DFT results

We ran DFT-r2SCAN on the (112) surface of NbCoP [Pnma] and found that its specific surface energy is 2.09 J/m2.
When scandium diboride [I41/amd] is calculated with DFT-r2SCAN, the bulk modulus B is 197 GPa. Experimentally, ScB2 (P6/mmm) has a bulk modulus of 196 GPa (powder, high-pressure X-ray diffraction).
We ran r2SCAN+rVV10 on Be3Se2S [Cmc21] and found that its crystal density is 3.72 g/cm^3, its energy above the convex hull of competing phases is 15 meV per atom and its E_coh per atom is 4.38 eV/atom.
We ran DFT-r2SCAN on Si15O8N14 [Cmc21] and found that its cell volume per atom is 12.1 Å³ per atom.
When the (0001) surface of PbSnNb2S4 [R-3m] is calculated with r2SCAN+rVV10, the specific surface energy is 0.59 J/m2.
We ran r2SCAN+U on Ni7Al2O10 [P-1] and found that its elastic shear modulus is 109 GPa and its modulus of elasticity in tension is 275 GPa.
When LaV2CP2 [P4/mmm] is calculated with DFT-r2SCAN, the E_f is -0.90 eV/atom.
When the (100) surface of LiSc5Hf2(AsO4)8 [I-42m] is calculated with DFT-r2SCAN, the specific surface energy is 1.01 J/m2.
When BaSi2O2N2 [Pbcn] is calculated with DFT-r2SCAN, the cell volume per atom is 13.3 Å³ per atom. Experimentally, it has a volume of 13.27 Å³/atom (diffraction).
We ran r2SCAN+rVV10 on MnHfO4(AsO4) [P21/m] and found that its cell volume per atom is 16.4 Å³ per atom.
We ran DFT-r2SCAN on double perovskite Ca2GdTaO6 and found that its cell volume per atom is 13.3 Å³ per atom.
When Zn16Sn16As8P23N [P2] is calculated with r2SCANh, the calculated band gap with SOC is 1.11 eV, the crystal density is 4.86 g/cm^3 and the energy above the convex hull of competing phases is 29 meV per atom.
When Nb3W2SiB2 [Fmm2] is calculated with DFT-r2SCAN, the elastic shear modulus is 178 GPa and the modulus of elasticity in tension is 437 GPa.
We ran r2SCAN+rVV10 on the (101) surface of Li3Al3SiTe4Se4 [P2] and found that its specific surface energy is 0.57 J/m2.
When γ′-V2O5 [Pnma] is calculated with DFT-r2SCAN, the E_f is -2.46 eV/atom. As measured, V2O5 (Pmmn) has a formation enthalpy of -373 kcal/mol (298 K).
When Ra2PtAu2 [Cmcm] is calculated with DFT-r2SCAN, the crystal density is 11.20 g/cm^3, the energy above the convex hull of competing phases is 36 meV per atom, the E_coh per atom is 3.81 eV/atom and the DOS at EF is 0.27 per eV per atom.
We ran DFT-r2SCAN on the H_i defect in PrNiB [P4/nmm] (remark: in a cell of 12 atoms) and found that its Eb of one added H atom is 0.75 eV and its partial atomic volume of a single added H atom is -3.3 Å3.
We ran DFT-PBEsol on scandium orthoniobate [C2/m] and found that its weighted surface energy γ̄ (Wulff shape) is 0.72 J/m2, its surface area fraction of the dominant form on the equilibrium crystal shape is 42 %, its equilibrium morphology flatness is 1.04, its elongation of the Wulff shape is 1.24, its Wulff crystal sphericity is 0.83 and its E_f of a 5 nm nanoparticle is -3.052 eV/atom.
When Zn2Mo3O8 [R-3m] is calculated with DFT-r2SCAN, the calculated VBM–CBM gap is 1.54 eV. Experimentally, Zn2Mo3O8 (P63mc) has a band gap of 1.9 eV.
We ran r2SCAN+U on La10Zn6O21 [P21] and found that its crystal density is 6.62 g/cm^3 and its energy above the convex hull of competing phases is 54 meV per atom.
When monoclinic LaTaO4 [P21/c] is calculated with DFT-r2SCAN, the elastic shear modulus is 52 GPa and the modulus of elasticity in tension is 132 GPa.
When Cs2HfW2TeO12 [C2/m] is calculated with DFT-HSE06, the calculated VBM–CBM gap is 4.05 eV.
We ran r2SCAN+rVV10 on LiYC3Te2 [P21/m] and found that its elastic shear modulus is 28 GPa and its modulus of elasticity in tension is 73 GPa.
We ran DD-RSH-CAM with spin-orbit coupling on aluminum orthoarsenate [P21/c] and found that its calculated energy by which the lowest direct gap exceeds the band gap with the DD-RSH-CAM functional is 0.26 eV.